{"compound": "Nb8Fe", "space_group": "I4/mmm", "method": "r2SCAN", "volume [Å³ per atom]": 17}
{"compound": "Fe7InAl4", "space_group": "P-3m1", "method": "HSE06", "volume [Å³ per atom]": 14}
{"compound": "Ag2PbGeO4", "space_group": "I222", "system": "P = 4 GPa", "method": "PBEsol", "volume [Å³ per atom]": 14}
{"compound": "C14H14N4O6", "space_group": "P-1", "system": "-1.2% [010] uniaxial strain", "method": "HSE06+D3", "volume [Å³ per atom]": 9, "lab value": "unstrained C14H14N4O6 (P-1): volume 8.87 Å³/atom (100 K, diffraction)"}
{"compound": "HfCo2NiSi5", "space_group": "P3m1", "system": "-0.8% uniaxial strain along [0001]", "method": "SOGGA", "volume [Å³ per atom]": 14}
{"compound": "GaLiSe2", "space_group": "Ibam", "method": "rev-vdW-DF2", "volume [Å³ per atom]": 22, "lab value": "GaLiSe2 (Pna21): volume 22.98 Å³/atom (diffraction)"}
{"compound": "LiCuAl2Se2S2", "space_group": "C2", "method": "r2SCAN-L", "volume [Å³ per atom]": 20}
{"compound": "AlPt12Fe3", "space_group": "P4/mmm", "system": "under biaxial strain of +1.5% in the (001) plane", "method": "EAM (force field)", "volume [Å³ per atom]": 14}
{"compound": "Rb2AgCrI6", "space_group": "P-3m1", "method": "HSE06", "volume [Å³ per atom]": 42}
{"compound": "RhCaAs", "space_group": "P42/mmc", "method": "SevenNet-l3i5 (machine-learned potential)", "volume [Å³ per atom]": 27}
{"compound": "SnLi2F6", "space_group": "P321", "system": "under biaxial strain of +1% in the (10-10) plane", "method": "HSE06", "volume [Å³ per atom]": 12}
{"compound": "Cr2Cu2Sr2TeS5", "space_group": "Pm", "method": "PET-OMat-S (machine-learned potential)", "volume [Å³ per atom]": 21}
{"compound": "CdIrNiGa", "space_group": "F-43m", "method": "LDA", "volume [Å³ per atom]": 14}
{"compound": "ordered Ti0.75Hf0.25C", "space_group": "Cmmm", "method": "PET-OMat-S (machine-learned potential)", "volume [Å³ per atom]": 11}
{"compound": "ramsdellite TiO2", "space_group": "Pnma", "system": "+1.5% uniaxial strain along [010]", "method": "HSE06", "volume [Å³ per atom]": 11, "lab value": "unstrained TiO2 (Pnma): volume 11.43 Å³/atom (diffraction)"}
{"compound": "Ga2Au2Sr", "space_group": "P4/nmm", "system": "P = 3 GPa", "method": "r2SCAN", "volume [Å³ per atom]": 21}